CaAg<sub>2</sub>Ge<sub>2</sub> in I4/mmm, single-crystalline, (001) top surface, I ∥ [100], specularity parameter p = 0 at all surfaces; r2SCAN + a Boltzmann size-effect model (remark: not checked against measurements; its bulk resistivity comes from a calculation that missed its lab check); film resistivity ρ at t = 5 nm, T = 295 K: 29.8 μΩ cm; film resistivity ρ at t = 10 nm, T = 295 K: 22.8 μΩ cm; film resistivity ρ at t = 20 nm, T = 295 K: 18.5 μΩ cm
clean Mo(110) surface, reaction Mo(NtBu)2(NMe2)2 → Mo(NtBu)2(NMe2)* + NMe2* (Mo(NtBu)2(NMe2)2 = bis(tert-butylimido)bis(dimethylamido)molybdenum) at a full inhibitor layer of aniline (bound by aniline → C6H6N* + ½ H2; 2.6 per nm²), cell footprint 1.54 nm²; optB88-vdW//r2SCAN+rVV10 (remark: not checked against measurements; from a constrained structure, not a true saddle); apparent barrier (transition state vs. separated reactants): 2.31 eV; activation barrier from the adsorbed state: 3.39 eV; inhibitor-induced shift in transition-state energy (inhibited minus uninhibited surface, each at its best site): 6.33 eV
amorphous SiO2 with 4.1 OH per nm², band of the Si-O stretch of OH bonded to Si (mixed with the motion of the slab's own bonds; the lower in wavenumber of 2 such; one mode per cell) at the reacting site before the step O-H* + O-SiH3* → (O)2SiH2* + H2 (earlier: SiH3(NiPr2) binds at O-H and loses NiPr2 as HNiPr2), 1.5 nm² cell; DFT (PBEsol) (remark: not checked against measurements; one small patch, and a learned potential made the glass); integrated IR absorption intensity per cell, polarised along the surface normal: 38 km/mol
wurtzite-structure AlN containing 12.5 at.% indium and 12.5 at.% yttrium relative to total cations, zero stress, one Al<sub>36</sub>In<sub>6</sub>Y<sub>6</sub>N<sub>48</sub> special quasirandom structure (SQS), single-domain; DFT-LDA (remark: not checked against measurements); e33: 1.81 C/m2; e31: -0.75 C/m2; e15: -0.44 C/m2; effective e<sub>31</sub> of a clamped film: -1.51 C/m2
gaseous Ir(EtCp)(C2H4)2, name: (ethylcyclopentadienyl)bis(ethylene)iridium; binary-encounter-Bethe (BEB) theory on Hartree-Fock orbitals with an ωB97M-V threshold (remark: not checked against measurements; Hartree-Fock's electronic state may differ from DFT's); peak electron-impact TICS: 32.5 Å²; electron ionization (EI) cross-section peak energy: 74 eV
H-terminated InP(001)-(2×2), reaction In(CH3)3(g) + H* → In(CH3)2* + CH4(g) (exchange with a surface group; the molecule's C atom bonds to the surface group's H atom, and the rest of the molecule stays on the surface) at a surface P atom, one hydrogen atom per dimer, 1.39 nm² surface cell; r2SCAN+rVV10 (remark: not checked against measurements); activation energy from the adsorbed state: 0.95 eV; apparent activation energy (TS relative to the separated reactants): -0.06 eV; ΔE‡_rev (adsorbed products): 1.28 eV
zinc blende GaAs in F-43m, vanadium at the gallium position, charge state 0, 2 unpaired spins; HSE06 hybrid DFT (remark: from a small supercell, whose images affect the defect strongly); V–As interatomic distance (4 closest As neighbours): 2.47 Å; V–As bond-stretching force constant (4 nearest As neighbours): 7.1 eV/Å²
Si(100)-(2×1), with one OH and one H on each dimer, and every OH on the same side of the row, after replacing 2.5 OH per nm² by F, 1.18 nm² cell; r2SCAN+rVV10 (remark: from a provisional projection); ⟨ICOHP⟩ of F–Si bonds, added F bound to 1 Si: -7.95 eV; mean ICOBI per F–Si bond, added F with 1 Si neighbors: 0.65
reaction Ru(Me-amd)2(CO)* → Ru(Me-amd)2* + CO* on Ru(0001), Me-amd: N,N'-dimethylacetamidinate; harmonic transition-state theory on rev-vdW-DF2 (remark: this method missed its lab check on barriers; an earlier saddle may be higher); log10 k<sub>f</sub>(200 °C) in s⁻¹: 10.2; log10 k<sub>f</sub>(300 °C) in s⁻¹: 11.0; log10 k<sub>f</sub>(400 °C) in s⁻¹: 11.5; base-10 logarithm of the per-site reverse rate constant in s⁻¹ at 300 °C and unit coverages: 8.8
clean amorphous InGaZnO<sub>4</sub>, N atom (in C6H18N3Ti; bonded to 2 C and Ti, and to Zn of the surface; one of 2 alike) of reacted Ti(NMe2)4 (split into C6H18N3Ti (on O and Zn) and C2H6N (on Ga)), 0.86 nm⁻² coverage; r2SCAN on r2SCAN+rVV10 geometries (remark: one small patch, and a learned potential made the glass; other products may be lower); Bader effective charge of nitrogen in the ground state: -1.28 e; final-state partial charge on N from Bader analysis, including the charge of the core hole: -1.20 e; increase in the adsorbate's Bader electron population with the core hole (an overestimate of the charge transfer): 0.25; initial-state ΔBE(N 1s) range across like atoms (max − min): 0.21 eV
AlB2-type HfB<sub>2</sub>; RPBE//rev-vdW-DF2 (remark: not checked against measurements); heat of formation: -0.98 eV/atom; vs experiment: formation enthalpy -328.5 kJ/mol, or -1.135 eV/atom (298 K, fluorine bomb calorimetry)
Ta2N in P-31m, H migration by the interstitial mechanism, no tunneling, in the fastest direction, within the (001) plane, under 1 bar of H2, as if the solution stayed dilute and no compound formed; PBEsol + harmonic transition-state theory on rescaled r2SCAN geometries and vibrations (remark: not checked against measurements; reaching this path from the most stable site may cost more); log10 permeability in atoms/(m·s) at 100 °C: 10.0; log10 permeability in atoms/(m·s) at 400 °C: 13.9; log10 permeability in atoms/(m·s) at 800 °C: 15.7
Pd on W's site in free-standing monolayer 2H-WSe2; HSE06 hybrid DFT (remark: such sites, shapes and spins missed their lab check); nearest-neighbor Pd–Se distance in charge state -1: 2.42 Å; Pd Bader charge, charge state -1: 0.10 e; total spin magnetisation (q = -2): 0.0 μB; nearest-neighbor Pd–Se distance in charge state -2: 2.42 Å; Pd Bader charge, charge state -2: 0.10 e
wurtzite-structure GaN containing 16.7 at.% zinc and 16.7 at.% zirconium relative to total cations, (0001) film, +2% epitaxial strain, one Ga<sub>32</sub>Zn<sub>8</sub>Zr<sub>8</sub>N<sub>48</sub> SQS supercell, single-domain state; r2SCAN+rVV10 (remark: not checked against measurements); elastic constant C<sub>11</sub>: 271 GPa; elastic constant C<sub>12</sub>: 118 GPa; elastic constant C<sub>13</sub>: 107 GPa; elastic constant C<sub>33</sub>: 235 GPa; elastic constant C<sub>44</sub>: 82 GPa
HCl-adsorbed hydroxylated β-Ga<sub>2</sub>O<sub>3</sub>(010) (0.7 HCl/nm² on a surface with 5.8 terminal and 5.8 bridging OH/nm²), simulation cell with a 1.37 nm² cross-section parallel to the surface; r2SCAN+rVV10; average Bader charge, before surface modification, on surface Ga atoms that receive 1 added Cl: 2.00 e; ⟨q<sub>Bader</sub>⟩ after modification, surface Ga coordinated by 1 added Cl: 1.94 e; starting mean length of the surviving Ga–O back bonds at surface Ga to which 1 added Cl will be bonded: 1.937 Å; final mean length of surviving Ga–O back bonds at surface Ga coordinated by 1 added Cl: 1.928 Å
Zn at the Σ7 (321)[-111] symmetric tilt grain boundary in fcc Cu, one solute atom per 0.96 nm²; r2SCAN meta-GGA (remark: not checked against measurements); E<sub>seg</sub>^FS (substitutional site in bulk Cu → most stable site on either fracture surface, negative = bound): -0.33 eV